DFT results

formula  symmetry  case  theory  result  measured
1T-PtSe$_{2}$  -  under biaxial strain of -1.2% in the (0001) plane  DFT (LDA)  electronic density of states near the Fermi level (within about 0.2 eV) 0.260 states/eV per atom  -
tetragonal DySiTi  P4/nmm, tetragonal  -  revPBE  electronic density of states near the Fermi level (within about 0.2 eV) 5.618 states/eV per atom; spin polarization near E$_{F}$ -81.22 %; maximum spin magnetic moment on a single atom 4.805 μB  ordered moment = 9.4 μB (for Dy, give or take 0.3, at 2 K, by neutron diffraction, on a powder)